{"formula": "Ca2FeGaO6", "sg": "P21/c", "xc": "PBE", "crystallographic density Dx [g/cm3]": 4.63, "energy above the convex hull of competing phases [meV/atom]": 15, "E_coh [eV/atom]": 5.07}
{"formula": "Br5IMoY", "sg": "F222, orthorhombic", "xc": "r2SCAN+rVV10", "formation energy [eV/atom]": -1.32}
{"formula": "Cu2F5H4N", "sg": "Cc, monoclinic", "xc": "a study of an altermagnet's splitting in HSE06 (with r2SCAN's k-mesh correction)", "remark": "from a coarse k-mesh", "HSE06-calculated average altermagnetic (AM) splitting of opposite-spin bands [eV]": 0.046}
{"formula": "CsMo3S6", "sg": "P-62m, hexagonal", "xc": "r2SCAN+rVV10", "formation energy [eV/atom]": -1.02}
{"formula": "O3PbV", "sg": "Pnma, orthorhombic", "experiment": "O3PbV (P4mm): volume 13.53 Å³/atom (300 K, diffraction)", "xc": "r2SCAN+U", "volume per atom [A^3/atom]": 11.8}
{"formula": "Cl6MoTl2", "sg": "I4/mmm, tetragonal", "xc": "r2SCAN+rVV10", "maximum local magnetic moment [μB]": 1.32, "saturation magnetisation μ_0M_s [T]": 0.00, "energy advantage of parallel spin alignment over the best alternative arrangement [meV per magnetic atom]": -8}
{"formula": "Au3Mg3Pd4Sn2", "sg": "P-3m1, trigonal", "xc": "r²SCAN", "magnetization M [μB per atom]": 0.00}
{"formula": "Zr2TiVO8", "sg": "I-42m", "xc": "HSE06", "computed electronic band gap [eV]": 2.14}
{"formula": "B2NbTc", "sg": "Amm2, orthorhombic", "xc": "r²SCAN", "formation energy [eV/atom]": -0.60}
{"formula": "cubic cesium potassium antimonide", "experiment": "band gap 1.0 eV (cubic, p-type photocathode)", "xc": "HSE06", "computed Eg (direct) [eV]": 1.62}
{"formula": "Cd3MnTe4", "sg": "Pnma, orthorhombic", "xc": "r2SCAN+rVV10", "formation energy [eV/atom]": -0.50}
{"formula": "MnNa2O3", "sg": "C2/m, monoclinic", "xc": "r²SCAN", "computed electronic band gap [eV]": 2.48}
{"formula": "NaO6VW", "sg": "P312, trigonal", "xc": "r²SCAN", "crystallographic density Dx [g/cm3]": 5.25, "energy above the convex hull of competing phases [meV/atom]": 105, "E_coh [eV/atom]": 5.73}
{"formula": "BaLi2S4Sn", "sg": "I-42m, tetragonal", "xc": "r²SCAN", "formation energy [eV/atom]": -1.46}
{"formula": "AsHg3ISe4", "sg": "P63mc, hexagonal", "experiment": "optical gap 2.13 eV (taken as an indirect gap, at an unstated temperature, from a Tauc plot of absorption, on a single crystal)", "xc": "HSE06+D3", "computed electronic band gap [eV]": 1.95}
{"formula": "Ni5Ta3", "sg": "P4/mmm, tetragonal", "xc": "r²SCAN", "formation energy [eV/atom]": -0.24}
{"formula": "LiAuF4", "sg": "C2/c", "experiment": "volume 12.22 Å³/atom (diffraction)", "xc": "r²SCAN", "volume per atom [A^3/atom]": 12.8}
{"formula": "AsFe3", "sg": "Fm-3m, cubic", "xc": "r²SCAN", "remark": "the magnetic order is undecided", "magnetization M [μB per atom]": 1.86}
{"formula": "CaNi2Pt3", "sg": "P6/mmm, hexagonal", "xc": "r²SCAN", "computed electronic band gap [eV]": 0.00}
{"formula": "NiTiF6", "sg": "P-31c", "xc": "r2SCAN+U", "maximum local magnetic moment [μB]": 1.76, "saturation magnetisation μ_0M_s [T]": 0.00, "energy advantage of parallel spin alignment over the best alternative arrangement [meV per magnetic atom]": -1}
{"formula": "Ce2Fe2Mg", "sg": "P4/mbm, tetragonal", "xc": "r²SCAN", "formation energy [eV/atom]": 0.17}
{"formula": "FeNiSb2Ti2", "sg": "P-4m2, tetragonal", "xc": "r²SCAN", "magnetization M [μB per atom]": 0.00}
{"formula": "Co2Cs5O7", "sg": "P-1, triclinic", "xc": "r2SCAN+U", "maximum local magnetic moment [μB]": 2.85, "saturation magnetisation μ_0M_s [T]": 0.00, "energy advantage of parallel spin alignment over the best alternative arrangement [meV per magnetic atom]": -261}
{"formula": "indium vanadate", "sg": "I-4, tetragonal", "xc": "r²SCAN", "magnetization M [μB per atom]": 0.00}
{"formula": "Al2IrTh6", "sg": "I4/m, tetragonal", "xc": "PBE", "crystallographic density Dx [g/cm3]": 11.11, "energy above the convex hull of competing phases [meV/atom]": 35, "E_coh [eV/atom]": 6.13, "density of states at the Fermi level [per eV per atom]": 1.14}
{"formula": "Co4GaMn2Te", "sg": "P4/mmm, tetragonal", "xc": "r²SCAN", "formation energy [eV/atom]": -0.13}
{"formula": "Na2Ba(O2)2", "sg": "C2/m", "xc": "HSE06", "computed electronic band gap [eV]": 4.37}
{"formula": "IrPt2W", "sg": "Pmmn, orthorhombic", "xc": "r²SCAN", "magnetization M [μB per atom]": 0.00}
{"formula": "AlF7ScTl", "sg": "Pm, monoclinic", "xc": "r2SCAN+rVV10", "formation energy [eV/atom]": -3.67}
{"formula": "cesium strontium chloride", "sg": "R-3c, rhombohedral", "xc": "r2SCAN+rVV10", "volume per atom [A^3/atom]": 34.8}
{"formula": "Be2CrF6Hg", "sg": "C2/m, monoclinic", "xc": "r2SCAN+U", "maximum local magnetic moment [μB]": 2.92, "saturation magnetisation μ_0M_s [T]": 0.00, "energy advantage of parallel spin alignment over the best alternative arrangement [meV per magnetic atom]": -123.6}
{"formula": "AlCr3O6", "sg": "P2, monoclinic", "xc": "r2SCAN+U", "formation energy [eV/atom]": -2.62}